alpha-GeSe [Pnma], two-dimensional structure, 4-layer by PW91 -> ionization potential 4.62 eV [measured: GeSe (orthorhombic layered, Pnma): ionisation energy = 5.48 eV (XPS)]
InGa₂N₃ [Imm2] by rev-vdW-DF2 -> computed smallest direct gap 0.491 eV
In₂Ga₂Sb₃P [Fmm2] by PBEsol -> mean distance from P to its 4 nearest neighbours 2.484 Å
TaSnTe₄ [P2/m], two-dimensional structure, 2-layer by PBE+D3(BJ) -> density of states within about 0.2 eV of the Fermi level 0.325 states/eV per atom
Fe₃PtNi₂(100) [Cmmm], 5.5 Å thick layer by PBE -> density of states within about 0.2 eV of the Fermi level 1.035 states/eV per atom, spin polarisation near the Fermi level -63.81 %, largest spin moment on one atom 3.078 μB
LiAl5O8 [Pmna] by PBEsol -> lattice constant a 5.632 Å, lattice constant b 5.587 Å, lattice constant c 7.896 Å
Hf₂GeSiO₈ [I4̄], nitrogen at the oxygen position (next to 1 Ge), with 6.25% nitrogen by PBEsol -> net spin moment of the cell 1 μB, largest spin moment on one atom 0.737 μB
Bi₂Sb₂Se₃Te₃, neutral selenium vacancy (next to 3 Bi and 3 Sb) in a sheet, 20 atoms/cell by PBE -> height between the outermost atoms 7.868 Å, mean outward shift of the defect site's first shell of neighbours -0.021 Å, largest shift of a host atom 0.603 Å
InB₃P₂Sb₂(112̄0) [R3m], 9.3 Å thick layer by r2SCAN -> ionization potential 4.90 eV
Sc₃Y₂N₅(110) [I4/mmm], 4.7 Å thick layer by PBE -> surface energy 0.96 J/m²
TiVMnCo [P4mm] by PET-OMat-S (machine-learned potential) -> energy of formation -0.30 eV per atom
PtPdS₄, two-dimensional structure by PBEsol -> ionization potential 6.31 eV
Fe₆Co₃PdNi₂ [Cmmm] by PBEsol -> lattice constant a 5.103 Å, lattice constant b 15.32 Å, lattice constant c 3.448 Å
ordered TaSi₀.₅Ge₀.₅ [Pmm2], neutral germanium vacancy, 32 atoms/cell by PBEsol -> density of states within about 0.4 eV of the Fermi level 0.451 states/eV per atom
wurtzite HgTe(101̄0) [P6₃mc], 8.0 Å thick layer by r2SCAN+D4 -> ionization potential 5.04 eV [measured: HgTe (F-43m): ionisation energy = 5.5 eV (photoelectric threshold)]
D022 VAl3 [I4/mmm], In substituting for Al (site 1 of 2), 1 in 27 by vdW-DF -> density of states within about 0.4 eV of the Fermi level 0.263 states/eV per atom
NbWS₂Se₂ [Pm] by r2SCAN+rVV10 -> density of states within about 0.4 eV of the Fermi level 0.358 states/eV per atom
KTiPBr [R3m] by PBEsol -> net moment 0.25 μB per atom
HfTa3C4 [Pm-3m], O substituting for C (next to 2 Hf and 4 Ta), 1 in 16 by r2SCAN -> lattice constant a 4.503 Å, mean distance from the doped site to its 6 nearest neighbours 2.368 Å, change in volume per atom 0.182 %
TiAu₃(100) [I4/mmm], 6.4 Å thick layer by PBE -> computed band gap 0.00 eV
ordered Ga₀.₈Al₀.₂Sb [R3m] by PET-OMAD-S+D3(BJ) (machine-learned potential) -> bulk modulus 54 GPa
D022 HfAl₃ [I4/mmm], indium at the aluminum position (site 1 of 2), substituted fraction x = 1/27 by PBE -> lattice constant a 3.961 Å, lattice constant c 8.954 Å, mean distance from the doped site to its 12 nearest neighbours 2.968 Å, change in volume per atom 1.229 %
MgPdPt₂N₃F₃ [Pm] by PBE -> volume 13.8 Å³ per atom
PtGa [P213], (001) surface, 9.9 Å film by PBEsol (remark: doubtful: it includes the strain energy of another functional's geometry) -> surface energy 1.30 J/m²
bcc Fe(111) [Im3̄m], 9.8 Å thick layer by MACE-MPA-0 (machine-learned potential) -> surface energy 2.70 J/m² [measured: Fe (bcc, Im-3m): mean surface energy = 2.1 J/m²]
Na₂AlInSi₄O₁₂ [C2] by PBE -> hole mass (harmonic mean over directions) 2.729 m_e, shear modulus (Hill average) 60.67 GPa, Young's modulus (Hill average) 152.7 GPa, highest zone-centre vibration of the computed cell 1015 cm⁻¹, energy of mixing from NaInSi2O6 and NaAlSi2O6 in the C2/c structure 10.15 meV/atom, Poisson's ratio (Hill average) 0.259
ordered Hf₀.₅Ti₀.₅N [C2/m] by PET-OMAD-S (machine-learned potential) -> bulk modulus 264 GPa
ordered WGe₀.₅Si₁.₅(010) [Cmmm], 7.9 Å thick layer by PBEsol -> surface energy 2.38 J/m²
CSi7 [Cm] by PET-OMat-S (machine-learned potential) -> volume 17.5 Å³ per atom
B1 RbBr, neutral lithium at an interstitial site, 32 atoms/cell by PBE (remark: doubtful) -> net spin moment of the cell 0.001 μB, largest spin moment on one atom 0.000 μB
Pd₂BC₂ [I4/mmm] by PBE -> volume 11.6 Å³ per atom
ZnSnO₃ [C2/m] by HSE06 -> computed widest gap near the Fermi level 3.169 eV, computed gap between filled and empty levels 3.169 eV [measured: ZnSnO3 (R-3): band gap = 3.7 eV (powder, optical absorption)]